Computed values

Formula; Symmetry; Case; measured; Theory; Result
CdLi3; Fm-3m, No. 225; -; -; PW91; "density of states within about 0.2 eV of the Fermi level 0.466 states/eV per atom; mean Fermi velocity 7.625 10⁵ m/s; shear modulus (Hill average) 8.64 GPa; Young's modulus (Hill average) 23.06 GPa; elastic constant C11 25.98 GPa; elastic constant C12 21.89 GPa"
VNa3As2Cl2; Fmm2, No. 42; under 2 GPa pressure; -; PET-OMAD-S+D3(BJ) (machine-learned potential); volume 20.5 Å³/atom
AlLuBi2O6; R3, No. 146; -; -; RPBE; electron effective mass 1.14 m_e
Ni3Co3FeMn; P4mm, No. 99; under uniaxial strain of +1% in the [110] direction; -; MEAM (force field); "energy relative to the unstrained cell 0.766 meV/atom; uniaxial stress, positive in tension 2.154 GPa"
ordered Zn0.5Cd0.5O; P4/mmm, No. 123; -; -; DFT-PBEsol; formation energy -1.10 eV/atom
anti-Ruddlesden-Popper Ca4Sb2O; I4/mmm; -; -; r2SCAN+rVV10; bulk modulus 55 GPa
SnInCo3S2; R-3m, No. 166; applied [11-20]–[0001] shear of +1.5%; -; DFT-PBE; "energy relative to the unstrained cell 0.624 meV/atom; shear stress 0.847 GPa"
copper(II) metasilicate; Imm2, No. 44; -; CuSiO3 (R-3): volume = 15.50 Å³/atom (diffraction); SevenNet-0 (machine-learned potential); volume 8.9 Å³/atom